First-principles data

- β-Li₃Sb: revPBE+D3(BJ) (remark: without LO-TO splitting) top zone-centre optical mode 412 cm^-1
- cubic Mg₃As₂ [Pn3̄m, #224], ε_biax = +0.8% in the (001) plane: PET-OMat-S+D3(BJ) (machine-learned potential) strain-induced change in total energy 0.983 meV atom⁻¹, average in-plane stress (tensile positive) 0.850 GPa
- trigonal CuCdGaO₃ [P3m1, #156], external pressure of 8 GPa: PET-MAD-S 1.6 (machine-learned potential) volume per atom 10.5 Å³/atom
- SiGe3O8 [C2]: GGA-PBE shortest bond length from Si to its first coordination sphere 1.633 angstrom, longest center-to-vertex distance in the Si coordination polyhedron 1.635 angstrom
- VHfCN [R3m], -1% biaxial strain in the (0001) plane: WC mean density of states in a window of roughly ±0.2 eV centred on EF 0.415 states/eV per atom, mean Fermi velocity ⟨vF⟩ 4.232 10⁵ m/s, strain-induced change in total energy 3.410 meV atom⁻¹, average in-plane stress (tensile positive) -5.850 GPa
- hexagonal MoSSe [P6̄m2, #187]: GFN1-xTB (tight binding) (remark: doubtful: it relaxed to a cell whose proportions differ from the given one's by over 8%) electron effective mass m* 0.80 m_0
- M'-YTaO4 [P2/c], started as P2/c: MACE-MPA-0 (machine-learned potential) volume per atom 12.7 Å³/atom [experiment: volume 12.25 Å³/atom (diffraction)]
- Cd2SeTe [P-4m2]: HSE06@PBE calculated minimum direct band gap 1.213 eV
- hexagonal ordered W₀.₅Mo₀.₅S₂ [P6̄m2, #187]: PBE+D3(BJ) a 3.151 angstrom, unit-cell parameter c 12.10 angstrom, density 6.516 g/cm3, mean NN distance 2.403 angstrom, shortest bond length from W to its first coordination sphere 2.407 angstrom, longest center-to-vertex distance in the W coordination polyhedron 2.407 angstrom
- pyrite-type TiO₂ [Pa3̄, #205]: HSE calculated minimum direct band gap 3.102 eV [experiment: TiO2 (anatase, I41/amd): smallest direct gap 3.5 eV]
- monoclinic Si₂GeO₆ [C2, #5], ε_biax = -2% in the (001) plane: rigid-ion Morse (force field) volume per atom 13.2 Å³/atom
- rhombohedral FeF3 [R-3c]: PET-OMat-S (machine-learned potential) volume per atom 13.7 Å³/atom [experiment: volume 12.98 Å³/atom (diffraction)]